First-principles data

DFT (r2SCAN) run on Zr2Mo2C3Si (space group P6_3mc, hexagonal), -3% uniaxial strain along [0001] finished: ⟨ε_⊥⟩ = 0.942 %
PBE+U run on Sr3YNiO6 (strontium yttrium nickel oxide) (space group R-3c, rhombohedral) finished: maximum spin magnetic moment on a single atom = 1.500 μB
PET-OMat-S (machine-learned potential) run on BaSrNiWO6 (space group F-43m), +0.8% uniaxial strain along [001] finished: strain energy = 0.410 meV atom⁻¹, uniaxial stress σ (positive in tension) = 1.197 GPa
r2SCAN0 run on Na6SiWO8 (space group P2, monoclinic), +1% biaxial strain in the (100) plane, other dimensions held finished: calculated band-gap energy = 5.6 eV
DFT-PBEsol run on YScV2O6 (space group P-3m1) finished: density of states within about 0.2 eV of the Fermi energy = 0.305 states/eV per atom, electron spin polarization in an energy window around E_F = 51.56 %, maximum spin magnetic moment on a single atom = 1.721 μB
DFT-PBE run on Li2TaVSe6 (lithium tantalum vanadium selenide) (space group R3, rhombohedral) finished: ΔE_f = -0.7 eV atom⁻¹
DFT-PBEsol run on MnSb (manganese antimonide) (space group P6_3/mmc, hexagonal), started as wurtzite finished: ΔE_f = 0.4 eV atom⁻¹ [experimental value: formation enthalpy = -50 kJ/mol (298 K, thermochemical tables)]
PBE+D3 run on zinc-blende InSb (space group F-43m), +1% uniaxial strain along [111], other dimensions held finished: calculated band-gap energy = 0.0 eV [experimental value: unstrained InSb (zincblende, F-43m): band gap = 0.17 eV (300 K)]
PET-OMAD-S (machine-learned potential) run on Ag2HgSiTe4 (space group I-42m, tetragonal) finished: compression modulus = 45 GPa
DFT (LDA) run on Re2Cr (space group P-3m1), -1.2% biaxial strain in the (10-10) plane finished: V/N = 13 A^3/atom
WC run on WSi3O8 (space group C2, monoclinic) (remark: doubtful: a missing or small moment may come from starting with too little spin, or none) finished: calculated band-gap energy = 1.2 eV
DFT-PBEsol run on ScNiP (scandium nickel phosphide) (space group F-43m, cubic) finished: wavenumber of the lowest-lying optical phonon at the Brillouin zone centre (negative if imaginary) = 259.1 cm-1